Calculated properties

Crystal; Space group; System; measured; Theory; Result
Mn3Fe4Co; P2/m; at 20 GPa; -; BEEF-vdW; net magnetic moment 1.55 μB/atom
Fe2PtAl3; P4/mmm, No. 123; -2% [100] uniaxial strain; -; SOGGA; volume 12.2 Å³/atom
open-framework Si (Si24); Cmcm; +1.6% uniaxial strain along [001]; unstrained Si (Cmcm): smallest direct gap = 1.51 eV (single crystal, optical absorption); MS0; calculated smallest direct gap 1.157 eV
CuAgIrBr6; R3; +1.2% biaxial strain in the (0001) plane; -; rVV10; volume 25.9 Å³/atom